A random alloy of Ba5Nb1.5Ta2.5O15 [P-3m1, #164] was studied in DFT (r2SCAN), where its formation energy equals -3.28 eV/atom.
Within DFT (r2SCAN), a random alloy of Cu2ZnSn0.125Ge0.875S4 [Pmn21, #31] is found to have a formation energy of -0.56 eV/atom.
Ca2PtAl [R3m] was studied in r²SCAN+rVV10, where its formation energy equals -0.69 eV/atom.
Within DFT (r2SCAN), BaNb8O14 [Pbam, #55] is found to have a formation energy of -2.78 eV/atom.
Within DFT (r2SCAN), a random alloy of SrRu0.75Zr0.25O3 [Pnma, #62] is found to have a formation energy of -2.44 eV/atom.
A random alloy of Lu0.125Ga1.875O3 [C2/m, #12] was studied in DFT (r2SCAN), where its formation energy equals -2.17 eV/atom.
Al2Ge2O7 [C2/c] was studied in DFT (r2SCAN), where its formation energy equals -2.48 eV/atom.
WMoTe4 [Cm, #8] was studied in r²SCAN+rVV10, where its formation energy equals -0.20 eV/atom.
Ta3N5 [Cmcm] was studied in DFT (r2SCAN), where its formation energy equals -1.27 eV/atom. In the lab, Ta3N5 (Cmcm) shows a formation enthalpy of -849.8 kJ/mol, or -1.101 eV/atom (powder, high-temperature oxide melt drop solution calorimetry).
A random alloy of Sc0.5In0.5NbO4 [P2/c] was studied in DFT (r2SCAN), where its formation energy equals -2.93 eV/atom.
Ti3SBr7 [P3m1, #156] was studied in r²SCAN+U+rVV10, where its formation energy equals -1.43 eV/atom.
A random alloy of Cu2CdGeTeSe3 [I-42m] was studied in r²SCAN+rVV10, where its formation energy equals -0.34 eV/atom.
Ag2ZnIn2S5 [Cm, #8] was studied in DFT (r2SCAN), where its formation energy equals -0.64 eV/atom.
YZnPO [R-3m, #166] was studied in DFT (r2SCAN), where its formation energy equals -2.09 eV/atom.
Within r²SCAN+rVV10, CdTc2O8 [P-3m1] is found to have a formation energy of -1.49 eV/atom.
Ba4MnGa2S6F4 [Cmce] was studied in DFT (r2SCAN), where its formation energy equals -2.51 eV/atom.